Simulation summary

With DFT-r2SCAN, we obtain for ZrBe2F8 in P-42m a total magnetic moment per atom of 0.00 μB/atom.
With r2SCAN, of the electrons alone, at long wavelengths, we obtain for SrLiN in P42/mmc a linear birefringence of 0.227 and an optical index n of 2.416.
With r2SCAN+rVV10, we obtain for KCsSe3 in Cmc21 a total (electronic + ionic) dielectric constant of 7.6.
With isotropic Eliashberg theory in PBEsol, we obtain for PtNb5Hf2 in P4/mmm a Tc (isotropic Migdal–Eliashberg) of 6.2 K.
Calculations on rock-salt LaAs in Fm-3m with DFT-HSE06 yield a total magnetic moment per atom of 0.00 μB/atom.
Calculations on CrSiTe3 in P-31m with r2SCAN+rVV10 yield an enthalpy of formation of -0.32 eV per atom.
In experiments on CaTiN2 (Pmmn), the volume is 13.41 Å³/atom (293 K, diffraction). Calculations on CaTiN2 in Pmmn with r2SCAN+rVV10 yield a mean atomic volume of 13.2 Å^3/atom.
With r2SCAN+rVV10, we obtain for SnRb2O2 in P212121 a calculated Kane energy EP of the lowest direct interband transition of 1.39 eV.